Simulation summary

[r2SCAN] DyAl2Si2 in P-3m1, trigonal: volume = 19.9 Å³ per atom [measured: volume 19.93 Å³/atom (diffraction)]
[r2SCAN+rVV10] Li2CdGeBr6 in R3, rhombohedral: volume = 25.6 Å³ per atom
[r2SCAN+rVV10] TlCuBr5 in C2/c, monoclinic: volume = 32.0 Å³ per atom
[r2SCAN] Rh2Zn2Ga in P4/mbm, tetragonal: volume = 14.9 Å³ per atom
[r2SCAN] Rh2PdSi in P4/mmm, tetragonal: volume = 13.6 Å³ per atom
[r2SCAN] V3Co2Rh3 in Pmmm, orthorhombic: volume = 12.7 Å³ per atom
[r2SCAN+rVV10] Rb2GaBS4 in Fddd, orthorhombic: volume = 25.7 Å³ per atom
[r2SCAN] CsPuO2(CO3) in P63/mmc, hexagonal: volume = 17.0 Å³ per atom
[r2SCAN] MgZr4C3 in R-3m, rhombohedral: volume = 16.0 Å³ per atom
[r2SCAN] YScAuZn in F-43m, cubic: volume = 21.0 Å³ per atom
[r2SCAN] CaHf15O31 in P1, triclinic: volume = 11.5 Å³ per atom
[r2SCAN+U] Cs2AcNp3O12 in C2/m, monoclinic: volume = 18.0 Å³ per atom